When RbK3Hg2O4 in Amm2 is calculated with DFT (PBE) (remark: doubtful: it includes the strain energy of another functional's geometry), the mixing enthalpy with respect to I4/mmm K2HgO2 and I4/mmm Rb2HgO2 is 6.986 meV atom⁻¹.
When a (100) slab of ordered In0.5Ga0.5N in Pmn2_1 (thickness t = 8.4 Å) is calculated with PET-MAD-S 1.6 (machine-learned potential), the γ_surf is 1.46 J/m^2.
When Cd5S3SeTe in R3m is calculated with PET-OMat-S (machine-learned potential), the lowest ω_opt(Γ) (< 0 if imaginary) is 24.69 cm^-1.
When oxygen-site nitrogen (N_O) (site 2 of 2) in Mg2SiO4 in P-3m1 (with 12.5% nitrogen) is calculated with DFT (PBEsol), the unit-cell parameter a is 5.973 Å, the lattice constant c is 4.843 Å, the mean dopant–nearest-neighbour distance is 1.738 Å and the volume change per atom is 1.763 %.
When Ag2AlF5 in P4/mmm is calculated with DFT (PBE), the CBM effective mass is 0.52 m₀.
When a (001) surface slab of PdSi (roughly 12 Å in thickness, outermost Si sites occupied by Al) is calculated with r2SCAN meta-GGA, the work function φ is 4.09 eV.
We ran HSE06@PBE on a (100) slab of rutile SnO2 in P4_2/mnm (thickness t = 7.2 Å) (remark: doubtful: the step to a band edge, which was taken from another method's bands, may not hold here) and found that its computed band gap is 2.81 eV. Measurements on bulk SnO2 (P42/mnm) find a band gap of 3.5 eV (approximate).
We ran vdW-DF-cx on the (001) surface of rock-salt PbTe in Fm-3m (6.4 Å film) (remark: doubtful: it includes the strain energy of another functional's geometry) and found that its γ_surf is 0.31 J/m^2.
When a (11-20) slab of SnCSi in P3m1 (thickness t = 5.5 Å) is calculated with DFT (PBEsol), the γ_surf is 1.36 J/m^2.
We ran MACE-MPA-0 (machine-learned potential) on a neutral S vacancy (site 1 of 4) in Mo3ReS8 in Pmm2 (24-atom cell, from the pure elements) (remark: doubtful: it includes the strain energy of another functional's geometry) and found that its energy of formation is 2.28 eV.
We ran DFT (PBEsol) on YScIn2Al2N6 in Pm and found that its mixing enthalpy with respect to P3m1 ScInAlN3 and P3m1 YInAlN3 is 9.588 meV atom⁻¹.
We ran HSE06@PBE on a (11-20) slab of ordered CdSe0.5Te0.5 in P3m1 (thickness t = 4.4 Å) and found that its ionization potential (IP) is 6.23 eV.
We ran r2SCAN+D3(BJ) on nitrogen-site boron (B_N) (next to 3 Hf and 3 Nb) in Hf3ZrNb4N8 in P-6m2 (1 out of 16) and found that its substitutional energy is 2.19 eV.
We ran MACE-MPA-0 (machine-learned potential) on tellurium-site bismuth (Bi_Te) (site 3 of 4) in ordered W0.5Mo0.5Te2 in P-3m1 (1 out of 24) (remark: doubtful: it includes the strain energy of another functional's geometry) and found that its substitutional energy is 1.25 eV.
When antimony-site tin (Sn_Sb) in In2Al2As3Sb in R3m (1 out of 4) is calculated with DFT (PBEsol) (remark: doubtful: the moment doesn't fit the electron count, so bands are partly filled on this k-mesh), the net μ_spin per cell is 0.633 μB and the largest on-site spin moment is 0.114 μB.
We ran r2SCAN+D3(BJ) on CdI2-type SnSe2 and found that its highest Γ-point phonon frequency of the simulation cell is 251.0 cm^-1.
We ran DFT (PBE) on Zn4Cd4S4Se3Te in Pm and found that its mh* (harmonic average over directions) is 0.238 m₀ and its mixing enthalpy with respect to Pm Cd8S4Se3Te and Pm Zn8S4Se3Te is 16.16 meV atom⁻¹.
When chlorine-site bromine (Br_Cl) in TlCl in Cmcm (1 out of 12) is calculated with DFT-LDA (remark: doubtful: it includes the strain energy of another functional's geometry), the substitutional energy is 0.13 eV.
When a (110) slab of InGa2P3 in Cmc2_1 (thickness t = 7.8 Å) is calculated with DFT (PBE), the electron affinity (EA) is 3.67 eV.
When a (10-10) slab of wurtzite CdSe in P6_3mc (thickness t = 14.9 Å) is calculated with WC, the electron affinity (EA) is 4.58 eV. As measured, CdSe (P63mc) has an electron affinity of 4.95 eV (approximate value).
We ran HSE06@PBE on a (10-10) slab of w-AlN (thickness t = 8.1 Å) and found that its computed Eg^dir is 3.877 eV. In the lab, bulk AlN (P63mc) shows a band gap of 6.19 eV (7 K).
We ran r2SCAN meta-GGA on arsenic-site tin (Sn_As) in Ga2AsBi in R3m (1 out of 13) (remark: doubtful: it includes the strain energy of another functional's geometry) and found that its substitutional energy is 0.61 eV.
We ran DFT-LDA on a (001) slab of orthorhombic MgSiO3 perovskite (thickness t = 4.7 Å) and found that its avg. NN distance rNN is 1.762 Å, its slab thickness d between the centres of the outermost atoms is 4.034 Å and its minimum distance between any two atoms is 1.646 Å.
When a neutral oxygen vacancy defect (v_O) in La2ScAlO6 in R-3 (supercell of 30 atoms) is calculated with HSE06 hybrid DFT, the computed width of the largest electronic gap close to EF is 2.654 eV and the computed energy separation between the highest filled and lowest empty states is 1.800 eV.